When Ba₃Ga₄Ge₂ (C2/m) is calculated with SevenNet-l3i5 (machine-learned potential), the average volume per atom is 29.0 Å³ per atom.

When Sc₈ZrN₆ (R3̄) (at 3 GPa) is calculated with r2SCAN, the average volume per atom is 13.9 Å³ per atom.

When ordered PbSe₀.₈Te₀.₂ (P6₃/mmc) is calculated with GFN1-xTB (tight binding), the average volume per atom is 33.6 Å³ per atom.

We ran PBEsol on Li₂MoF₆ (P312) (-1% biaxial strain in the (0001) plane) and found that its average volume per atom is 11.0 Å³ per atom. Experimentally, unstrained Li2MoF6 (P42/mnm) has a volume of 11.21 Å³/atom (diffraction).

When ordered Ga₀.₂Al₀.₈As₀.₄Sb₀.₆ (I4̄m2) (-1% biaxial strain in the (001) plane) is calculated with r2SCAN+D4, the average volume per atom is 26.2 Å³ per atom.

We ran PET-OMat-S (machine-learned potential) on PtSeO₄ (Cmcm) (at 5 GPa) and found that its average volume per atom is 11.8 Å³ per atom.

We ran optPBE-vdW on MgTaIr₂ (P4/mmm) and found that its average volume per atom is 16.1 Å³ per atom.

We ran rev-vdW-DF2 on CrP₂Se₆ (R3) (+3% biaxial strain in the (0001) plane) and found that its average volume per atom is 25.2 Å³ per atom.